First-principles data

chalcopyrite copper indium sulfide by HSE06 -> V/N 21.5 Å3/atom; vs experiment: volume = 21.22 Å³/atom (diffraction)
Sr₃BeN₂O (space group P4/mmm) by rSCAN -> heat of formation -1.58 eV atom⁻¹